Simulation summary

When Ca2GeO4 (dicalcium germanate) (No. 70) is calculated with PET-OMat-S (machine-learned potential), the average volume per atom is 14.4 Å^3/atom. When Ca2GeO4 (Pnma) is measured, the volume is 14.46 Å³/atom (295 K, diffraction).
When SrMgS2O8 (No. 148) is calculated with HISS, the average volume per atom is 11.8 Å^3/atom.
We ran PET-OMat-S (machine-learned potential) on ordered Mg0.2Cd0.8Te (No. 44) and found that its average volume per atom is 36.0 Å^3/atom.
When AuAgCl6 (No. 148) is calculated with CHGNet 0.3.0 (machine-learned potential), the average volume per atom is 24.4 Å^3/atom.
When B2AsSb (No. 160) is calculated with r2SCAN meta-GGA, the average volume per atom is 16.0 Å^3/atom.
We ran r²SCAN+D3(BJ)-ATM on V2Al (No. 63) (P = 6 GPa) and found that its average volume per atom is 13.2 Å^3/atom.
When NbS2 (niobium(IV) sulfide) (No. 136) (P = 2.5 GPa) is calculated with OFR2, the average volume per atom is 19.6 Å^3/atom.
When IrB (iridium monoboride) (No. 194) is calculated with r²SCAN+rVV10, the average volume per atom is 10.4 Å^3/atom.
When CSi3 (No. 164) is calculated with GFN1-xTB (tight binding), the average volume per atom is 16.3 Å^3/atom.
We ran optB86b-vdW on YNbN2 (No. 194) and found that its average volume per atom is 12.1 Å^3/atom.
When 33R-carborundum (-1.5% equibiaxial strain in (0001)) is calculated with DFT (PBEsol), the average volume per atom is 10.1 Å^3/atom. When unstrained SiC (P3m1) is measured, the volume is 10.33 Å³/atom (diffraction).
We ran PET-OMAD-S (machine-learned potential) on Ti4PtZn (No. 65) and found that its average volume per atom is 15.6 Å^3/atom.
When AgCuGa2Te3S (No. 8) (-1.5% equibiaxial strain in (001)) is calculated with r2SCAN meta-GGA, the average volume per atom is 26.1 Å^3/atom.
We ran OFR2 on CuInSb (No. 129) and found that its average volume per atom is 21.7 Å^3/atom.
We ran DFT (PBEsol) on Sr2ZrTiO6 (No. 6) and found that its average volume per atom is 17.2 Å^3/atom.
We ran DFT (PBEsol) on zinc blende germanium carbide (No. 216) and found that its average volume per atom is 11.9 Å^3/atom.
When CuAl2Se3Cl (No. 8) is calculated with DFT-LDA, the average volume per atom is 22.7 Å^3/atom.
We ran PET-OMAD-S (machine-learned potential) on Hf5ZrGa3N3 (No. 8) and found that its average volume per atom is 15.3 Å^3/atom.
When Al (aluminium) is calculated with DFT-LDA, the average volume per atom is 15.9 Å^3/atom. As measured, it has a volume of 16.41 Å³/atom (diffraction).
When ScCuZnAl (No. 216) is calculated with SCAN, the average volume per atom is 15.1 Å^3/atom.
We ran optB86b-vdW on CrB-type niobium monoboride (No. 63) and found that its average volume per atom is 11.5 Å^3/atom. Experiment gives it a volume of 11.39 Å³/atom (diffraction).
We ran r²SCAN+SOC on Ta3Zr3CN2 (No. 156) and found that its average volume per atom is 14.9 Å^3/atom.
We ran DFT (PBEsol) on Al6BSb7 (No. 160) and found that its average volume per atom is 27.6 Å^3/atom.
We ran DFT (PBEsol) on ordered Mg0.4Cd0.6S (No. 160) (P = 2 GPa) and found that its average volume per atom is 23.1 Å^3/atom.